First-principles data

| Compound | Symmetry | Case | observed | Method | Mean atomic volume [Å3/atom] |
|---|---|---|---|---|---|
| ScRhPb | Pnma | - | - | hybrid DFT (HSE06) | 20 |
| MnGa$_2$Al$_6$ | P$\bar{6}$2m, hexagonal | +2% uniaxial strain parallel to [0001] | - | DFT-PBEsol | 16 |
| Ba$_3$Sr$_2$CaPd$_3$Ag$_3$ | C2, monoclinic | under biaxial strain of +1% in the (100) plane | - | MACE-MPA-0 (machine-learned potential) | 32 |
| C$_8$H$_{12}$N$_4$ | P$\bar{1}$, triclinic | at a pressure of 2 GPa | C8H12N4 (P-1) at ambient pressure: volume = 9.86 Å³/atom (183 K, diffraction) | PET-OMAD-S+D3(BJ) (machine-learned potential) | 8 |
| W$_3$ZrS$_7$Te | P3m1, trigonal | under biaxial strain of +1.6% in the (0001) plane | - | r2SCAN+D3(BJ) | 20 |
| Ag$_3$AsSe$_3$ | R3c, rhombohedral | - | volume = 23.06 Å³/atom (diffraction) | DFT-PBEsol | 22 |
| ordered Sn$_{2.5}$Si$_{0.5}$C$_2$ | Cm, monoclinic | - | - | DFT (r2SCAN) | 17 |
| La$_2$BiO$_2$ | I4/mmm, tetragonal | - | - | DFT (r2SCAN) | 24 |